At the PET-OMAD-S (machine-learned potential) level, TaSiC2 in P3m1 shows a K0 of 209 GPa.
At the DFT (PBEsol) level, CsCl-type RuSi shows a K0 of 276 GPa.
At the EAM (force field) level, Cu3Ni in Pm-3m shows a K0 of 133 GPa.
According to SevenNet-l3i5 (machine-learned potential), Pb2AsTaS6 in C2/m has a K0 of 61 GPa.
At the DFT (PBE) level, rock-salt ZrN shows a K0 of 253 GPa. Measurements on it find a bulk modulus of 216 GPa (single crystal, from measured single-crystal elastic constants).
According to PET-OMat-S+D3(BJ) (machine-learned potential), Bi3Sb3Se4Te5 in Cm has a K0 of 34 GPa.
At the vdW-DF2 level, Li3Au in Fm-3m shows a K0 of 37 GPa.
According to DFT (PBE), PtGe in Pm-3m has a K0 of 141 GPa.
At the r2SCAN meta-GGA level, cubic SnRbI3 shows a K0 of 17 GPa.
According to PET-OMat-S (machine-learned potential), GaP in F-43m (on the lattice of InP) has a K0 of 18 GPa. As measured, unstrained GaP (cubic, F-43m) has a bulk modulus of 89 GPa.
At the PET-OMat-S (machine-learned potential) level, fcc La in Fm-3m shows a K0 of 21 GPa. As measured, it has a bulk modulus of 23.1 GPa (fcc).
According to SevenNet-l3i5 (machine-learned potential), Zr3Hf2O10 in R-3m has a K0 of 238 GPa.
According to SevenNet-l3i5 (machine-learned potential), Zr3SrBa2O9 in P-3m1 has a K0 of 150 GPa.
At the PET-OMat-S (machine-learned potential) level, Al3N2P in P3m1 shows a K0 of 129 GPa.
At the DFT (PBEsol) level, Al4PAs2Sb in Pmm2 shows a K0 of 70 GPa.
At the MACE-MPA-0 (machine-learned potential) level, MnCdZn2O4 in Pm shows a K0 of 114 GPa.